{"formula": "VO2", "sg": "I4/mmm", "xc": "PBEsol", "density of states within about 0.4 eV of the Fermi level [states/eV per atom]": 0.521, "spin polarisation near the Fermi level [%]": 42.11, "largest spin moment on one atom [μB]": 0.959}
{"formula": "MoTa", "sg": "R-3m", "xc": "MACE-MPA-0 (machine-learned potential)", "volume [Å³/atom]": 17}
{"formula": "MnCuO2", "sg": "P-1", "measured": "MnCuO2 (C2/m): volume = 11.38 Å³/atom (diffraction)", "xc": "SevenNet-0 (machine-learned potential)", "volume [Å³/atom]": 12}
{"formula": "hexagonal CdS", "case": "shear strain of +4.5% between the [0001] and [1-100] directions", "xc": "Stillinger-Weber (force field)", "lowest optical phonon at the zone centre (negative if imaginary) [cm⁻¹]": 95.64}
{"formula": "HfSe2", "sg": "P42/nmc", "xc": "PET-OMAD-S (machine-learned potential)", "formation energy [eV/atom]": -1.0}
{"formula": "wurtzite GaP", "sg": "P63mc", "measured": "GaP (zincblende, F-43m): bulk modulus = 87.4 GPa (EXAFS)", "xc": "PBE", "bulk modulus [GPa]": 76}
{"formula": "WS2", "sg": "P63/mmc", "case": "+1% biaxial strain in the (0001) plane, other dimensions held", "xc": "GFN1-xTB (tight binding)", "energy relative to the unstrained cell [meV/atom]": 2.541, "mean in-plane stress, positive in tension [GPa]": 2.348}
{"formula": "AlAuSe2", "sg": "P63/mmc", "xc": "PBEsol+D3", "hole mass (harmonic mean over directions) [m_e]": 0.478, "elastic constant C11 [GPa]": 95.52, "elastic constant C12 [GPa]": 36.13, "elastic constant C13 [GPa]": 43.10, "elastic constant C33 [GPa]": 296.8}
{"formula": "Li8SiGeO8", "sg": "Amm2", "case": "+0.8% uniaxial deformation along [010]", "xc": "PBE", "electron effective mass [m_e]": 0.64}
{"formula": "BiInSc2O6", "sg": "Cm", "xc": "LDA", "electron effective mass [m_e]": 1.27}
{"formula": "AlGaAsSb", "sg": "R3m", "case": "shear strain of +3% between the [1-100] and [11-20] directions", "xc": "PBEsol", "calculated band gap [eV]": 0.3}
{"formula": "In4Se3S", "sg": "P3m1", "case": "P3m1 order with 17% unlike pairs", "xc": "PET-OMAD-S+D3(BJ) (machine-learned potential)", "volume [Å³/atom]": 27}
{"formula": "Ta5ZrHf4Si6", "sg": "P3", "case": "+1.2% isotropic strain within the (0001) plane", "xc": "PBEsol", "lattice constant a [Å]": 7.767, "lattice constant c [Å]": 5.292, "density [g/cm³]": 11.28, "mean distance to the nearest neighbour [Å]": 2.661, "shortest distance from Ta to its first shell of neighbours [Å]": 2.641, "longest distance from Ta to its first shell of neighbours [Å]": 2.916}
{"formula": "Ti3GeO8", "sg": "Cmmm", "case": "on the lattice of Sn3GeO8", "xc": "HSE06", "calculated smallest direct gap [eV]": 2.784}
{"formula": "YKS2", "sg": "R-3m", "xc": "MACE-MPA-0+D3(BJ) (machine-learned potential)", "bulk modulus [GPa]": 46}
{"formula": "Mg7CdO8", "sg": "P2/m", "xc": "PBE", "calculated smallest direct gap [eV]": 2.966}
{"formula": "PbGe2SiO8", "sg": "P2", "xc": "PBE", "remark": "without LO-TO splitting", "highest zone-center phonon [cm-1]": 771}
{"formula": "Co2SrGe2", "sg": "I4/mmm", "xc": "PBEsol", "volume [Å³/atom]": 17}
{"formula": "BaLa3As3S", "sg": "P-6m2", "xc": "PBEsol", "lowest optical phonon at the zone centre (negative if imaginary) [cm⁻¹]": 40.01}
{"formula": "IrRhCo8", "sg": "P3m1", "case": "-0.75% biaxial strain in the (0001) plane", "xc": "PBE", "strain normal to the (0001) plane [%]": 0.437}
{"formula": "3C-SiC", "sg": "F-43m", "xc": "non-SCC DFTB (tight binding)", "energy relative to the Cm structure [meV/atom]": -515.4}
{"formula": "MoCu2Na2O6", "sg": "C2", "xc": "PET-OMat-S (machine-learned potential)", "bulk modulus [GPa]": 66}
{"formula": "GeVFeO4", "sg": "P212121", "xc": "PBE+U", "magnetic moment [μB/atom]": 0.0}
{"formula": "TlSe-type InTlS2", "measured": "InTlS2 (P63/mmc): volume = 23.63 Å³/atom (diffraction)", "xc": "SevenNet-l3i5 (machine-learned potential)", "volume [Å³/atom]": 27}